First-principles data

the rhombohedral PbSnSb$_{2}$(11$\bar{2}$0) surface (R3m, no. 160) (6.2 Å film) was studied in PET-MAD-S 1.6 (machine-learned potential), where its surface formation energy equals 0.27 J/m².
the orthorhombic NbW$_{2}$(010) surface (Cmmm, no. 65) (9.1 Å film) was studied in PBE, where its electron work function equals 4.60 eV.
Hf2ZrSnSe8 (P1) was studied in PW91 (remark: doubtful: it includes the strain energy of another functional's geometry), where its mixing energy relative to HfZrSe$_{4}$ and HfSnSe$_{4}$ in the Pc structure equals 9.610 meV/atom.
Within HSE06@PBE, the monoclinic ordered Ge$_{0.8}$Si$_{0.2}$(100) surface (C2/m, no. 12) (5.8 Å film, hydrogen-capped) is found to have a computed minimum direct band gap of 2.460 eV. In experiments on Ge0.8Si0.2 (hexagonal (lonsdaleite, 2H) random alloy, P63/mmc), the band gap is 0.57 eV (nanostructure, 4 K, photoluminescence).
Within HSEsol, the (11-20) surface of AgCuCl2 (P3m1) (5.9 Å film) is found to have a computed band-gap energy of 3.09 eV.
The (010) surface of TaMo (Cmmm) (9.3 Å film) was studied in LDA, where its density of electronic states g(E) within roughly 0.2 eV on either side of the Fermi level equals 0.816 states/eV per atom.
Within PBE, YbZrSi2 (Amm2) is found to have a bulk modulus B of 91 GPa.
Within HSE06@PBE, the trigonal Cd$_{5}$MgS$_{5}$Se(10$\bar{1}$0) surface (P31m, no. 157) (6.2 Å film) is found to have a valence band maximum below the vacuum level of 6.73 eV.
Within PBEsol, monoclinic CoPdGe$_{2}$ (P2$_{1}$, no. 4) is found to have a smallest interatomic separation of 2.349 Å.
Within PBEsol, orthorhombic Pt$_{3}$SiGe (Cmcm, no. 63) is found to have a volume of 15.5 Å^3/atom.
A sheet of MgSn2O3 (C2/m) (2 layers) was studied in r2SCAN+rVV10, where its electron affinity (EA) equals 3.24 eV.
A neutral scandium antisite on the tantalum site in tetragonal ScSi$_{2}$TaO$_{8}$ (I$\bar{4}$m2, no. 119) (48-atom cell) was studied in PBE (remark: doubtful: the moment doesn't fit the electron count, so bands are partly filled on this k-mesh), where its net spin magnetization integrated over the cell equals 1.86 Bohr magnetons and its largest local magnetic moment (spin contribution) equals 0.125 Bohr magnetons.
MnCu5 (P2/m) was studied in PBE, where its formation energy per atom equals 0.08 eV atom⁻¹.
the orthorhombic Ag$_{2}$CuSn(100) surface (Pmn2$_{1}$, no. 31) (6.9 Å film) was studied in LDA, where its electron work function equals 4.84 eV.
Within PBE, a magnesium-for-lithium substitution in trigonal Na$_{2}$LiF$_{3}$ (P$\bar{3}$m1, no. 164) (1 in 4) is found to have a substitutional energy of 1.88 eV.
orthorhombic ordered Zr$_{0.5}$Ti$_{0.5}$Si (Pmc2$_{1}$, no. 26) was studied in PBE (remark: doubtful: it includes the strain energy of another functional's geometry), where its formation energy per atom equals -0.81 eV atom⁻¹.